Crystal	Space group	System	experiment	Functional	Result
Pb2NbTiO6	R3m	-	-	DFT-r2SCAN	mass per unit volume 8.407 g cm⁻³; average distance from each atom to its closest neighbor 2.120 Å; a-axis length 5.658 Å; c-axis length 13.92 Å; average nearest-neighbor distance at the 6-coordinate Nb site 2.013 Å
rock salt AsGa	-	-	AsGa (phase not stated): density = 5.34 g/cm³ (single crystal, 4 K)	DFT-PBEsol	mass per unit volume 6.386 g cm⁻³; average distance from each atom to its closest neighbor 2.659 Å; a-axis length 5.318 Å; average nearest-neighbor distance at the 6-coordinate Ga site 2.659 Å
LaO4Sb	Cmc2_1	-	-	DFT (LDA)	mass per unit volume 6.778 g cm⁻³; average distance from each atom to its closest neighbor 2.028 Å; a-axis length 3.947 Å; b-axis lattice constant 14.54 Å; c-axis length 5.544 Å; average nearest-neighbor distance at the 6-coordinate Sb site 1.980 Å
TaVSe5	I4mm	at 6 GPa	-	DFT-PBEsol	mass per unit volume 6.608 g cm⁻³; average distance from each atom to its closest neighbor 2.351 Å; smallest first-neighbour distance of selenium 2.300 Å; largest Se–ligand distance in the first coordination shell 2.661 Å; volume change -37.91 %
HgPSe2	R-3m	-	-	DFT-PBE	mass per unit volume 7.232 g cm⁻³; average distance from each atom to its closest neighbor 2.743 Å; a-axis length 3.859 Å; c-axis length 20.81 Å; average nearest-neighbor distance at the 6-coordinate P site 2.654 Å
MgZn5Bi4	P-42m	-	-	DFT-PBE	mass per unit volume 6.736 g cm⁻³; average distance from each atom to its closest neighbor 2.853 Å; a-axis length 6.542 Å; c-axis length 6.837 Å; average nearest-neighbor distance at the 6-coordinate Bi site 2.876 Å
manganochromite (Cr2MnO4)	-	-	density = 4.97 g/cm³ (cubic, 293 K), a = 8.432 Å (spinel)	DFT-PBEsol	mass per unit volume 5.110 g cm⁻³; average distance from each atom to its closest neighbor 1.983 Å; a-axis length 8.337 Å; average nearest-neighbor distance at the 4-coordinate Mn site 1.995 Å
Ag2SrZn2	I4/mmm	-	-	DFT (LDA)	mass per unit volume 7.223 g cm⁻³; average distance from each atom to its closest neighbor 2.685 Å; a-axis length 4.422 Å; c-axis length 10.21 Å; average nearest-neighbor distance at the 5-coordinate Zn site 2.553 Å
CuO4Y2	I4/mmm	-	a = 3.86, c = 11.72 Å (powder, X-ray diffraction)	DFT-PBEsol	mass per unit volume 5.997 g cm⁻³; average distance from each atom to its closest neighbor 2.092 Å; a-axis length 3.826 Å; c-axis length 11.55 Å; average nearest-neighbor distance at the 8-coordinate Y site 2.409 Å
CaO6SnTi2	P4/mmm	-	-	DFT-PBE	mass per unit volume 4.851 g cm⁻³; average distance from each atom to its closest neighbor 2.108 Å; a-axis length 3.912 Å; c-axis length 7.840 Å; average nearest-neighbor distance at the 12-coordinate Sn site 2.804 Å
CoRu7	Im-3m	-	-	DFT-PBE	mass per unit volume 11.43 g cm⁻³; average distance from each atom to its closest neighbor 2.625 Å; a-axis length 6.061 Å; average nearest-neighbor distance at the 8-coordinate Ru site 2.625 Å
CuMo	P4/nmm	-	-	DFT-PBEsol	mass per unit volume 9.687 g cm⁻³; average distance from each atom to its closest neighbor 2.551 Å; a-axis length 3.158 Å; c-axis length 5.481 Å; average nearest-neighbor distance at the 14-coordinate Mo site 2.807 Å
GaNaP2S7	C2	-	-	DFT-PBE	mass per unit volume 2.249 g cm⁻³; average distance from each atom to its closest neighbor 2.177 Å; a-axis length 8.702 Å; b-axis lattice constant 9.856 Å; c-axis length 6.713 Å; conventional unit-cell parameter β 103.5 °
HfO4Sn	R-3m	-	-	DFT-PBE	mass per unit volume 8.973 g cm⁻³; average distance from each atom to its closest neighbor 2.193 Å; a-axis length 3.553 Å; c-axis length 18.34 Å; average nearest-neighbor distance at the 8-coordinate Sn site 2.223 Å
Ag2AlCo	R-3m	-	-	DFT-PBEsol	mass per unit volume 8.429 g cm⁻³; average distance from each atom to its closest neighbor 2.723 Å; a-axis length 2.775 Å; c-axis length 26.72 Å; average nearest-neighbor distance at the 12-coordinate Ag site 2.760 Å
NiPtRu2Si4	Pm	-	-	DFT-PBE	mass per unit volume 8.627 g cm⁻³; average distance from each atom to its closest neighbor 2.391 Å; a-axis length 5.535 Å; b-axis lattice constant 3.119 Å; c-axis length 6.336 Å; conventional unit-cell parameter β 90.23 °